formula  system  method  equilibrium volume V_0 (GGA-PBE) [Å³/atom]  formation energy ΔE_f at the Perdew–Burke–Ernzerhof level [eV per atom]  experiment
zinc blende mercury(II) selenide  compare: structure  DFT-PBE  30.66  -0.219  volume 28.07 Å³/atom (diffraction), formation enthalpy -57 kJ/mol (α, 298.15 K, evaluated from vapour pressure, emf and solubility data)